DFT results

* La2Pd2ZnCd (P-3m1): r²SCAN+rVV10 volume 23.1 Å3/atom
* SrCaPd2CuGe3 (P1): DFT (r2SCAN) volume 20.2 Å3/atom
* tetradymite (Bi2Te2S): SevenNet-l3i5+D3(BJ) (machine-learned potential) volume 30.4 Å3/atom; vs observed: volume = 32.29 Å³/atom (diffraction)
* ZnCuHf2O6 (R3): DFT (PBEsol) volume 11.3 Å3/atom